{"compound": "zinc-blende gallium nitride", "space_group": "F-43m", "method": "r²SCAN", "average volume per atom [A^3/atom]": 11.4, "measured": "GaN (P63mc): volume 11.52 Å³/atom (diffraction)"}
{"compound": "PrLuSe₃", "space_group": "Cmcm", "method": "LAK", "average volume per atom [A^3/atom]": 27.4, "measured": "volume 25.67 Å³/atom (193 K, diffraction)"}
{"compound": "tetrapotassium hexaniobate", "space_group": "Pna2₁", "method": "r²SCAN", "E_coh [eV atom⁻¹]": 6.13}
{"compound": "NaCl-type terbium nitride", "method": "HSE", "average volume per atom [A^3/atom]": 14.9, "measured": "volume 15.01 Å³/atom (diffraction)"}
{"compound": "layered lithium cobalt oxide", "method": "PBE+U, Reuss's bound, as under hydrostatic pressure", "bulk modulus B0 [GPa]": 142, "measured": "bulk modulus 149.2 GPa"}
{"compound": "iridium trisilicide", "space_group": "P6₃mc", "method": "SCAN", "unit-cell edge length a [Å]": 4.715, "unit-cell edge length c [Å]": 6.287, "measured": "a = 4.35, c = 6.63 Å (hexagonal)"}
{"compound": "GdScS₃", "space_group": "Pnma", "method": "r²SCAN+rVV10", "theoretical Eg (direct) [eV]": 2.07, "measured": "band gap 2.1 eV (optical band gap)"}
{"compound": "BGSe", "space_group": "Pc", "method": "PBE0", "theoretical Eg (direct) [eV]": 3.21, "measured": "band gap 2.91 eV (80 K)"}
{"compound": "potassium cyanide", "space_group": "Pmmn", "method": "r²SCAN", "remark": "in the model cell's axes, which needn't be the real crystal's", "elastic constant C11 [GPa]": 28.5, "elastic constant C12 [GPa]": 4.1, "elastic constant C13 [GPa]": 20.4, "elastic constant C33 [GPa]": 39.2}
{"compound": "titanium tin carbide MAX phase", "method": "optB86b-vdW", "heat of formation [eV atom⁻¹]": -0.80}
{"compound": "TaNi₃", "space_group": "P2₁/m", "method": "vdW-DF-cx", "Ni spin moment [μ_B]": 0.00}
{"compound": "tetragonal strontium molybdate", "method": "r²SCAN0", "theoretical Eg (direct) [eV]": 6.52}
{"compound": "Mn7SiO12", "space_group": "I41/acd", "method": "HSE", "Mn spin moment [μ_B]": 4.27}
{"compound": "β-potassium sulfate", "method": "PBE0", "maximum Gamma-point phonon wavenumber with the LO-TO correction [cm^-1]": 1219}
{"compound": "Eu", "space_group": "Im-3m", "method": "HSEsol", "average volume per atom [A^3/atom]": 46.8}
{"compound": "Cs₂Cd₃Te₄", "space_group": "Ibam", "method": "r²SCANh", "theoretical band gap [eV]": 2.66, "measured": "band gap 2.45 eV (single crystal, direct, undoped)"}
{"compound": "rutile iridium oxide", "method": "r²SCAN+D4", "average volume per atom [A^3/atom]": 10.6, "measured": "volume 10.68 Å³/atom (diffraction)"}
{"compound": "fluorite-type AuGa₂", "method": "GGA-PBEsol", "heat of formation [eV atom⁻¹]": -0.25}
{"compound": "defect chalcopyrite HgIn₂Te₄", "space_group": "I-4", "method": "PBE+D3", "heat of formation [eV atom⁻¹]": -0.24}
{"compound": "pyrochlore silver antimonate", "method": "LAK", "heat of formation [eV atom⁻¹]": -1.24}
{"compound": "ScAlO3 perovskite", "space_group": "Pnma", "method": "r²SCANh", "theoretical Eg (direct) [eV]": 6.39}
{"compound": "Li₂In₂SiSe₆", "space_group": "Cc", "system": "r2SCAN+rVV10 optimized structure", "method": "DD-RSH-CAM with spin-orbit coupling", "theoretical band gap [eV]": 2.95, "measured": "band gap 2.54 eV (powder)"}
{"compound": "siderite (iron carbonate)", "method": "r²SCANh", "theoretical Eg (direct) [eV]": 2.69}
{"compound": "D022 VNi₃", "space_group": "I4/mmm", "method": "rVV10", "net magnetization [μB per atom]": 0.00}